Simulation summary

Compound, Symmetry, Method, Computed bandgap [eV], measured
MoWSe₄, "P6̄m2, hexagonal", HSE06, 1.7, "Mo0.5W0.5Se2 (monolayer, P63/mmc): optical gap 1.63 eV (monolayer, 12 K, photoluminescence)"
Th₂YbLa₂, "R3̄m, rhombohedral", r2SCAN, 0.0, -
Ag₃SeO₄Cl, "P4̄3m, cubic", r2SCAN, 1.1, -
KNaTiO3, Cmcm, HSE06, 5.4, -